Calculated properties

| crystal | symmetry | functional | heat of formation [eV atom⁻¹] | lab value |
|---|---|---|---|---|
| GaHf2Si3 | R-3m | DFT (PBEsol) | -0.25 | - |
| CaP2Ru2Sr | Imma | DFT (PBEsol) | -0.87 | - |
| CoGaNi2 | F-43m | OFR2 | -0.16 | - |
| Ag3AsO4 (silver(I) arsenate) | R3c | DFT-LDA | -0.68 | Ag3AsO4 (P-43n): formation enthalpy = -634 kJ/mol, or -0.8214 eV/atom (powder, 298 K, tabulated standard enthalpy) |